| formula | space group | case | theory | remark | formation energy per atom [eV/atom] | observed |
|---|---|---|---|---|---|---|
| trigonal Ga2InAs3 | P3m1 | - | PET-OMat-S (machine-learned potential) | - | -0.27 | - |
| rhombohedral HfTiO4 (hafnium titanate) | R-3m | - | LAK | - | -3.47 | HfTiO4 (orthorhombic alpha-PbO2 type, disordered, Pbcn): formation enthalpy = -2034 kJ/mol (powder, 298 K, oxide-melt solution calorimetry with tabulated oxide enthalpies) |
| NiCuO4 | Amm2 | - | LDA | - | -0.66 | - |
| Li3GdBr6 | C2/c | - | PBE+U | - | -2.00 | - |
| rhombohedral Zr2Si3C3Sn2 | R3m | - | LDA | - | 0.20 | - |
| trigonal SnSi7C4Ge4 | P3m1 | - | PET-OMAD-S (machine-learned potential) | - | 0.24 | - |
| trigonal TlIr2Ge2 | P-3m1 | - | PET-OMat-S (machine-learned potential) | - | 0.09 | - |
| monoclinic Pt3NbS4Se4 | P2/m | - | rev-vdW-DF2 | doubtful: it includes the strain energy of another functional's geometry | -0.46 | - |
| trigonal Ge2V2Te5 | P-3m1 | - | r2SCAN | doubtful: it includes the strain energy of another functional's geometry | -0.21 | - |
| trigonal Mo4ZrHfN6 | P312 | - | r2SCAN | - | -0.84 | - |
| rhombohedral CuLiH2 | R-3m | started as C2/m | LDA | doubtful: it includes the strain energy of another functional's geometry | -0.17 | - |
| KBaTiNbO6 | F-43m | - | PBEsol | - | -2.95 | - |
| trigonal NiPt2Rh | P3m1 | - | LAK | doubtful: it includes the strain energy of another functional's geometry | -0.05 | - |
| trigonal Au6Cs4S5 | P31m | - | PET-OMat-S (machine-learned potential) | - | -0.73 | - |
| rhombohedral In2SiS | R3m | - | LDA | - | -0.11 | - |
| K2VW5O18 | Cmmm | - | PBE+U | - | -2.28 | - |
| monoclinic Na6STeCl2 | C2 | - | PBE | - | -1.23 | - |
| rhombohedral PtCdCl6 | R-3 | - | PBE | - | -0.84 | - |
| AuInSe2 | P3m1 | - | PBE | - | -0.27 | - |
| trigonal AlGaPSb | P3m1 | - | rVV10 | - | -0.22 | - |
| tetragonal Al4CuIr | P4/mmm | - | PBEsol | - | -0.35 | - |
| rhombohedral Sb2Al3P4As | R3m | - | PBEsol | - | -0.09 | - |
| NaCl-type zinc telluride | - | - | PBEsol | - | -0.16 | ZnTe (cubic, F-43m): formation enthalpy = -120 kJ/mol |
| rhombohedral In7CCl12 | R-3 | - | PBE | - | -0.71 | - |